| Formula | Space group | System | Theory | Remark | Result | measured |
|---|---|---|---|---|---|---|
| ordered Mg<sub>0.5</sub>Cd<sub>0.25</sub>Zn<sub>0.25</sub>O | R3m, No. 160 | - | GGA-PBE | without LO-TO splitting | highest phonon wavenumber at q = 0 (without LO–TO splitting) 572 cm⁻¹ | - |
| Au<sub>3</sub>CuIn<sub>2</sub> | P4mm, No. 99 | (110)-oriented surface, thickness t = 7.5 Å | GGA-PBEsol | - | specific surface energy 0.6 J m⁻² | - |
| wurtzite ZnSe | P63mc | (11-20) surface, 10.1 Å film | GGA-PBE | - | specific surface energy 0.3 J m⁻² | ZnSe (F-43m): surface energy = 0.6 J/m² ((110) face, fracture energy, fracture experiments) |
| rock-salt InN | - | - | GGA-PBE | doubtful | G<sub>VRH</sub> 89.05 GPa; VRH-averaged elastic modulus E 225.0 GPa; elastic stiffness c11 243.8 GPa; elastic stiffness c12 115.8 GPa; elastic stiffness c44 111.1 GPa; VRH Poisson's ratio 0.263 | - |
| 4H-ZnS | - | neutral S vacancy (site 1 of 2), 32-site supercell | HSE06 | - | calculated maximum gap around the Fermi energy 2.505 eV; calculated occupied-unoccupied gap 2.505 eV | undoped ZnS (4H, P63mc): band gap = 3.85 eV |
| diamond-cubic Ge | Fd-3m | - | GGA-PBE | - | density of states within about 0.4 eV of the Fermi energy 0.036 states/eV per atom; G<sub>VRH</sub> 44.43 GPa; VRH-averaged elastic modulus E 106.7 GPa; elastic stiffness c11 103.8 GPa; elastic stiffness c12 37.07 GPa; elastic stiffness c44 53.83 GPa | shear modulus = 53 GPa, Young's modulus = 130 GPa, C11 = 124 GPa (diamond, 298 K, ultrasound), C12 = 48.3 GPa (single crystal, 300 K), C44 = 67.1 GPa (at room temperature, by ultrasonic waves, on a single crystal) |
| Mn<sub>2</sub>Fe<sub>3</sub> | C2/m, No. 12 | - | MEAM (force field) | without LO-TO splitting | highest phonon wavenumber at q = 0 (without LO–TO splitting) 265 cm⁻¹ | - |
| WMoO6 | P4mm | Ta substituting for W, 1 in 4 | PBE+U | - | calculated maximum gap around the Fermi energy 0.407 eV; calculated occupied-unoccupied gap 0.000 eV | - |